Calculated properties

- plumbous fluoride in No. 225: HSE06@PBE theoretical largest eigenvalue gap in the neighborhood of the Fermi level 5.662 eV, theoretical energy gap between occupied and unoccupied states 5.662 eV; vs experiment: band gap 5.84 eV (298 K, reflectance)
- body-centered tetragonal carbon(1 0 1) slab, H-terminated 4.3 Å slab: DFT (LDA) theoretical energy band gap 2.7 eV; vs experiment: bulk C (diamond, Fd-3m): band gap 5.45 eV
- Ti3Nb3Al2C4 in P3m1, N substituting for C (site 2 of 4), 25% N: DFT (LDA) density of states N(E) averaged over approximately EF ± 0.4 eV 0.305 states/eV per atom
- ordered Ge0.25Si0.75 in No. 148, neutral Si vacancy, 32 atoms per supercell: DFT-PBE mean radial displacement of the defect's first coordination shell (positive outward) -0.402 Å, largest displacement of a host atom 1.129 Å